First-principles data

PET-OMAD-S (machine-learned potential) gives beryllium telluride (F-43m) (2 GPa) a mean atomic volume of 21 Å^3/atom.
PET-MAD-S 1.6 (machine-learned potential) gives Al3P2As (Imm2) a mean atomic volume of 21 Å^3/atom.
GFN1-xTB (tight binding) gives zinc-blende AlAs (F-43m) a mean atomic volume of 22 Å^3/atom. As measured, it has a volume of 22.67 Å³/atom (diffraction).
PET-OMAD-S (machine-learned potential) predicts that Nb2AlC MAX phase (P6_3/mmc) (2 GPa) has a mean atomic volume of 14 Å^3/atom.
PBEsol gives TiNbMoC2 (R3m) a mean atomic volume of 12 Å^3/atom.
rev-vdW-DF2 predicts that antiperovskite Sr3NSb (Pm-3m) has a mean atomic volume of 28 Å^3/atom.
EAM (force field) predicts that B2 MgAu (-2.4% [001] uniaxial strain) has a mean atomic volume of 19 Å^3/atom. When unstrained MgAu (Pm-3m) is measured, the volume is 17.31 Å³/atom (diffraction).
PET-MAD-S 1.6 (machine-learned potential) gives δ′-niobium nitride (under biaxial strain of -1.2% in the (0001) plane) a mean atomic volume of 10 Å^3/atom. Experiment gives unstrained NbN (P63/mmc) a volume of 10.55 Å³/atom (diffraction).
PBEsol predicts that TiIn2 (I4/mmm) has a mean atomic volume of 21 Å^3/atom.
PET-OMAD-S (machine-learned potential) gives zinc telluride (under biaxial strain of -1% in the (001) plane) a mean atomic volume of 28 Å^3/atom. Experiment gives unstrained ZnTe (F-43m) a volume of 28.22 Å³/atom (diffraction).
PBE+D3(BJ) gives white tin (tin) (1.5 GPa) a mean atomic volume of 27 Å^3/atom. Experiment gives Sn (I41/amd) at ambient pressure a volume of 27.06 Å³/atom (298 K, diffraction).
PBEsol gives KSn (Cmcm) a mean atomic volume of 40 Å^3/atom. In experiments on KSn (I41/acd), the volume is 37.93 Å³/atom (295 K, diffraction).
RPBE predicts that germanium carbide (R-3m) (+2.4% [0001] uniaxial strain) has a mean atomic volume of 13 Å^3/atom.
PBEsol gives indium (R-3m) a mean atomic volume of 32 Å^3/atom. As measured, In (I4/mmm) has a volume of 25.49 Å³/atom (diffraction).
PBEsol gives cubic titanium carbide (-1% [111] uniaxial strain) a mean atomic volume of 10 Å^3/atom. Measurements on unstrained TiC (Fm-3m) find a volume of 10.13 Å³/atom (diffraction).
PBEsol predicts that B2 AlIr (Pm-3m) has a mean atomic volume of 13 Å^3/atom.
PET-OMAD-S (machine-learned potential) gives C15 YIr2 (Fd-3m) a mean atomic volume of 18 Å^3/atom. Experiment gives it a volume of 17.75 Å³/atom (diffraction).
r²SCAN predicts that lithium fluoride (+3% [001] uniaxial strain) has a mean atomic volume of 8 Å^3/atom. Experimentally, unstrained LiF (Fm-3m) has a volume of 8.17 Å³/atom (diffraction).
PBE gives MoP (P-6m2) (at 2 GPa) a mean atomic volume of 14 Å^3/atom. As measured, MoP (P-6m2) at ambient pressure has a volume of 14.35 Å³/atom (diffraction).
PBE predicts that KAsS2 (R-3m) has a mean atomic volume of 24 Å^3/atom.
r²SCAN predicts that Al4P3As (R3m) has a mean atomic volume of 21 Å^3/atom.
r²SCAN gives C15 LaNi2 a mean atomic volume of 16 Å^3/atom. In the lab, it shows a volume of 16.80 Å³/atom (diffraction).
PBEsol gives beta-lanthanum (under biaxial strain of -2% in the (001) plane) a mean atomic volume of 32 Å^3/atom. Experimentally, unstrained La (Fm-3m) has a volume of 37.03 Å³/atom (diffraction).
PET-OMAD-S (machine-learned potential) gives rock-salt lithium hydride a mean atomic volume of 8 Å^3/atom. Experimentally, it has a volume of 8.45 Å³/atom (diffraction).
PBEsol gives cadmium diarsenide (I4_122) (under biaxial strain of -1.6% in the (001) plane) a mean atomic volume of 24 Å^3/atom.
LAK gives macedonite (lead titanate) (under biaxial strain of -3% in the (001) plane) a mean atomic volume of 14 Å^3/atom. As measured, unstrained PbTiO3 (P4mm) has a volume of 12.67 Å³/atom (158 K, diffraction).
PBE gives C15 LaIr2 a mean atomic volume of 19 Å^3/atom. In experiments on it, the volume is 18.92 Å³/atom (diffraction).
TPSS predicts that ScInN2 (R-3m) has a mean atomic volume of 12 Å^3/atom.
BLYP gives SiGe (P-6m2) (under biaxial strain of -2.4% in the (10-10) plane) a mean atomic volume of 23 Å^3/atom.
PBE+D3 gives B1 sodium iodide a mean atomic volume of 33 Å^3/atom. In experiments on it, the volume is 33.90 Å³/atom (diffraction).
PBE gives HfNbCN (P3m1) a mean atomic volume of 12 Å^3/atom.
PET-OMAD-S (machine-learned potential) predicts that TlSe-type thallium indium diselenide has a mean atomic volume of 27 Å^3/atom. Measurements on it find a volume of 27.77 Å³/atom (diffraction).